Simulation summary

* Sc2Ru2Al (#71), lattice parameters set to Sc2Co2Al values: DFT-PBEsol (remark: without LO-TO splitting) maximum zone-center phonon frequency (no LO-TO splitting) 469 cm⁻¹
* AlP2 (P6/mmm): HISS volume 15.1 Å³/atom
* MoAl2 (#59): DFT (r2SCAN) density of electronic states g(E) within roughly 0.2 eV on either side of the Fermi level 0.303 states/eV per atom, direction-averaged ωp 5.582 eV, orientation-averaged ρλ product 13.36 10⁻¹⁶ Ω m²
* Cs4Sn3PbSb4 (#156), -0.8% biaxial strain parallel to (10-10): hybrid DFT (HSE06) length of lattice vector c 7.008 Å, density 5.263 g/cm³, mean distance to the closest neighbouring atom 3.214 Å, shortest Pb–neighbor distance in the first coordination shell 3.001 Å, maximum distance from Pb to its first-shell neighbors 3.014 Å, (10-10) out-of-plane strain 0.606 %
* PbO (#44), -0.8% biaxial strain parallel to (001): TASK calculated minimum direct band gap 2.821 eV [observed: unstrained PbO (P4/nmm): smallest direct gap = 2.84 eV (300 K, optical absorption)]
* CdThBr6 (#12): HSE06+D3(BJ) (remark: doubtful) harmonic average of the effective mass of holes over crystal directions 1.068 m_e
* PtNi5 (#187), +0.75% biaxial strain parallel to (0001): hybrid DFT (HSE06) (remark: doubtful) lowest Γ-point phonon frequency excluding acoustic modes (imaginary reported as negative) 64.89 cm⁻¹
* BaTiTa2O8 (#164): PET-OMAD-S (machine-learned potential) bulk elastic modulus 69 GPa
* Pb2Zn2S3Se (#156): hybrid DFT (HSE06) density 5.404 g/cm³, mean distance to the closest neighbouring atom 2.504 Å, a-axis length 4.005 Å, length of lattice vector c 15.94 Å, average Pb-site bond length (4 nearest neighbors) 2.887 Å
* Co2AlGe2 (#164): hybrid DFT (HSE06) calculated band gap Eg 0.00 eV
* Cd3BeSe4 (#160): r2SCAN+rVV10 volume 25.5 Å³/atom
* Ti4WCo3 (#123): PET-OMat-S (machine-learned potential) (remark: without LO-TO splitting) maximum zone-center phonon frequency (no LO-TO splitting) 315 cm⁻¹
* Mg2Cd2SeS3 (Pmm2): DFT-PBEsol ΔHf -0.96 eV per atom
* Y2Sc2Se3S (#6): hybrid DFT (HSE06) volume 21.3 Å³/atom
* CuAlS2 (P-4m2), at 3 GPa: DFT-PBEsol (remark: without LO-TO splitting) maximum zone-center phonon frequency (no LO-TO splitting) 465 cm⁻¹ [observed: CuAlS2 (I-42d) at ambient pressure: highest zone-centre phonon = 446 cm⁻¹ (single crystal, 300 K, Raman scattering)]
* WSe3 (#221): DFT-PBEsol volume 29.2 Å³/atom